Calculated properties

Crystal; Symmetry; Theory; Result; experiment
spinel MgCr2S4; -; r2SCAN+rVV10; "largest atomic moment 2.79 μB; magnetisation 0.54 T"; -
rhombohedral NbV2O7; R-3m; DFT (r2SCAN); "largest atomic moment 0.30 μB; magnetisation 0.06 T; size of the spin polarisation at Fermi level 95 %; lead of parallel spins over the best other order 8 meV per magnetic atom"; -
trirutile CoSb2O6; -; r2SCAN+U+rVV10; "largest atomic moment 2.61 μB; magnetisation 0.00 T; lead of parallel spins over the best other order -4 meV per magnetic atom"; ordered moment 3.3 μB (powder, for Co, neutron diffraction)
rhombohedral LiTiCl3; R3c; r2SCAN+U+rVV10; "largest atomic moment 1.57 μB; magnetisation 0.23 T; lead of parallel spins over the best other order 3.4 meV per magnetic atom"; -